| formula | symmetry | method | remark | result | observed |
|---|---|---|---|---|---|
| Co3O4 | Fd-3m | r2SCAN0 | - | isotropic shear modulus 96.0 GPa; isotropic Young's modulus 251 GPa; isotropic Poisson's ratio 0.309; elastic constant C11 305 GPa; elastic constant C12 176 GPa; elastic constant C13 176 GPa | shear modulus = 83.7 GPa (polycrystal, 295 K, resonant ultrasound spectroscopy), Young's modulus = 219 GPa (polycrystal, 295 K, resonant ultrasound spectroscopy), Poisson's ratio = 0.308 (polycrystal, 295 K, resonant ultrasound spectroscopy) |
| diamond-cubic Ge | Fd-3m | revTPSS | - | lattice constant a 5.677 Å | a = 5.657 Å (diamond) |
| cubic double perovskite Sr$_2$AlNbO$_6$ | - | revPBE+D3 | - | formation energy -3.00 eV per atom | - |
| silver tungsten oxide (Ag$_2$WO$_4$) | Pnn2 | HSE06+D3 | the highest of several in any direction | LO phonon at Γ 938 cm⁻¹ | - |